Simulation summary

Formula  Symmetry  Case  measured  Functional  Remark  Atomic volume [Å3/atom]
hexagonal WC  P6̄m2  -1.5% biaxial strain in the (11-20) plane  unstrained WC (P-6m2): volume 10.38 Å³/atom (300 K, diffraction)  DFT-r2SCAN  -  10
MgZnSe₂  R3̄m  -  -  DFT-r2SCAN  -  20
SrCuSi  I4₁md  -  -  r2SCAN+SOC  -  22
In₆As₅N  P31m  -  -  DFT-r2SCAN  -  26
MgAlB4  P6/mmm  1 + 1 superlattice  -  DFT-r2SCAN  -  9
PtCuZn4  C2/m  -  -  vdW-DF3-opt1  -  13
Rh₂Ni₄AlGe₅  I4/mmm  -  -  DFT-r2SCAN  -  13
MgV2O6  C2/m  -3.6% uniaxial strain along [100]  unstrained MgV2O6 (C2/m): volume 11.28 Å³/atom (diffraction)  DFT-r2SCAN  doubtful: a label or description may not fit the structure that was computed  13
Cd₅Se₄Te  R3̄m  -  -  DFT-PBEsol  -  23
V₅Mg  Cmmm  -  -  PET-MAD-S 1.6 (machine-learned potential)  -  14
SrRhAl4Si2  P4/mmm  -  -  MS2  -  18
Sc4Al3N7  R-3m  -  -  DFT-PBEsol  -  10
LiSiNO  R3m  -  -  PET-OMat-S (machine-learned potential)  -  10
SrCuBiF  P4/nmm  -  -  HSEsol  -  21
Ag₂HgPbTe₄  I4̄2m  -  -  r2SCAN+SOC  -  35
Ag₂In₃Sn  Fmm2  -  -  PET-OMat-S (machine-learned potential)  -  24
Sr₂CoAuP  P4/mmm  -  -  PET-OMat-S (machine-learned potential)  -  28
BaY  Pmmn  -  -  PET-OMAD-S (machine-learned potential)  -  39
Hg₃ZnS₄  Amm2  at 2 GPa  -  vdW-DF3-opt2  -  24
GaSb  -  -  -  DFT-PBEsol  -  29
ThTlInF₆  P6̄  -  -  DFT-HSE06  -  18
CoAl₂  Cmcm  -  -  r2SCAN+SOC  -  13
PtAl  P3m1  -  -  rSCAN  -  15
ZrSc7Sn4  I-42m  -  -  r2SCAN+SOC  -  24
SrCu₂  I4₁/amd  -  -  DFT-r2SCAN  -  22
Mg₄Au₄GaHg₃  P4̄3m  -  -  TM  -  21
Rb₂K₂SeS  Pmn2₁  +1% biaxial strain in the (010) plane  -  DFT-PBEsol  -  34
WGe₂  I4/mmm  -2% biaxial strain in the (001) plane  -  DFT-HSE06  -  14
GeO₂  Fddd  -  GeO2 (P42/mnm): volume 9.23 Å³/atom (diffraction)  DFT (LDA)  -  10
MgCd5S3Se3  P3m1  -  -  PET-MAD-S 1.6+D3(BJ) (machine-learned potential)  -  26
Cs2MgH4  I4/mmm  -  Cs2MgH4 (Pnma): volume 23.59 Å³/atom (diffraction)  WC  -  19
Rb₂Cs₂HgP₂  R3̄m  -  -  PET-MAD-S 1.6+D3(BJ) (machine-learned potential)  -  41